Computed values

compound, space group, case, method, remark, volume per atom [Å³/atom], expt.
B2 YCd, Pm-3m, -, hybrid DFT (HSE06), -, 26.4, volume = 25.72 Å³/atom (diffraction)
Zr₄AuGa, I422, -, DFT (r2SCAN), -, 20.8, -
SrMgIn₂, Fm-3m, -, DFT-PBEsol, -, 26.6, -
GaCl, Cmcm, -, rVV10, -, 25.8, -
Ba₂TiSnS₆, R-3, -, DFT (LDA), -, 22.6, -
As2OSeS, P1, -, SevenNet-0+D3(BJ) (machine-learned potential), -, 20.6, -
beta-HgS, F-43m, -, Stillinger-Weber (force field), -, 25.1, volume = 25.05 Å³/atom (diffraction)
HfNbC₂, R-3m, biaxially strained by +1% in the (11-20) plane, PET-OMat-S (machine-learned potential), -, 12.1, -
CsLuScF₇, Amm2, -, SevenNet-0 (machine-learned potential), -, 16.3, -
KSrBiI₆, P312, -, DFT-PBEsol, -, 46.9, -
NiAl, C2/m, -, MEAM (force field), doubtful: it relaxed to a cell whose proportions differ from the given one's by over 8%, 12.4, NiAl (Pm-3m): volume = 11.96 Å³/atom (diffraction)
SrLaPd₂As₂, P-3m1, -, PET-OMat-S (machine-learned potential), -, 23.5, -
CsInBr₂, C2/c, -, PET-OMat-S (machine-learned potential), doubtful: it relaxed to a cell whose proportions differ from the given one's by over 8%, 46.1, -
KCd₂AlS₄, I-42m, -, DFT (r2SCAN), -, 24.5, -
CdHg₃ZnS₅, Imm2, under an applied pressure of 2 GPa, DFT (r2SCAN), -, 23.8, -
ScAlN₂, P4/mmm, biaxially strained by +3.6% in the (001) plane, DFT-PBEsol, -, 10.4, -